| formula | symmetry | observed | functional | density of states within about 0.4 eV of the Fermi energy [states/eV per atom] | spin polarization near the Fermi level [%] | largest single-site spin moment (m_max) [μ_B] |
|---|---|---|---|---|---|---|
| TiFe6Ge6 | P6/mmm, #191 | ordered moment 1.68 μB (for Fe, 2 K, powder neutron diffraction) | r2SCAN | 0.474 | -16.03 | 2.442 |